First-principles data

Calculations on Ir_{Os} in OsLi₄H₆ in R3̄c (1 in every 4 substituted) with r²SCAN (remark: doubtful) yield a net spin moment of the cell of 0.407 μB and a largest spin moment on one atom of 0.068 μB. Calculations on ZnGeO₃ in Pnma with HSE yield a volume of 9.2 Å³ per atom. With HISS, we obtain for Sn_{Bi} in BiCu₂O₄ in C2/c (1 in every 4 substituted) a net spin moment of the cell of 6.999 μB and a largest spin moment on one atom of 0.752 μB. With GGA-PBEsol, we obtain for Al₅Ga₃N₇As in Cm a density of states within about 0.4 eV of the Fermi level of 0.039 states/eV per atom. With GGA-PBEsol, we obtain for ordered W₀.₅Mo₀.₅AlN₂ in P3m1 a formation energy of -0.80 eV per atom. With GGA-PBEsol, we obtain for MoTiC in I4₁md (remark: without LO-TO splitting) a highest zone-center phonon of 713 cm⁻¹. Calculations on ordered SrYAuSe₁.₅S₁.₅ in Pm with HSE (remark: doubtful: the cell and its end members may not have kept one structure) yield an energy of mixing from SrYAuSe3 and SrYAuS3 in the P21/m structure of 31.17 meV/atom. With HSE, we obtain for Hf4ZrTiN6 in P-1 a density of states within about 0.4 eV of the Fermi level of 0.284 states/eV per atom. Calculations on a neutral C interstitial in Fe4NiGa2 in R-3m (28-atom cell) with r²SCAN (remark: doubtful) yield a net spin moment of the cell of 38.96 μB. Calculations on Rh2O3(II)-type Al₂O₃ with TPSSh yield a calculated widest gap near the Fermi level of 6.844 eV and a calculated gap between filled and empty levels of 6.844 eV. Measurements on Al2O3 (R-3c) find a band gap of 8.8 eV. With r²SCAN, we obtain for SbAs₃N₄O₄ in P1 an electron effective mass of 0.52 electron masses. Calculations on Mn substituting for Pd in PdTe5 in P2/m (1 in 4) with PET-OMat-S (machine-learned potential) yield a substitution energy of 0.55 eV. With MEAM (force field), we obtain for the (101̄1) Co₃Fe₂ surface in R3̄m (6.4 Å thick) (remark: not the ground state) a surface energy of 2.25 J/m². Calculations on V_{Sr}[0] (site 2 of 2) in CuNiSr₂ in R3m (28-atom supercell, referenced to the pure elements) with SevenNet-0 (machine-learned potential) yield a formation energy of 1.75 eV. Calculations on ordered AgAlSe₁.₅S₀.₅ in C2 with HSE yield a volume of 23.8 Å³ per atom. With GGA-PBEsol, we obtain for NiCoB₂ in C2/m a bulk modulus of 304 GPa.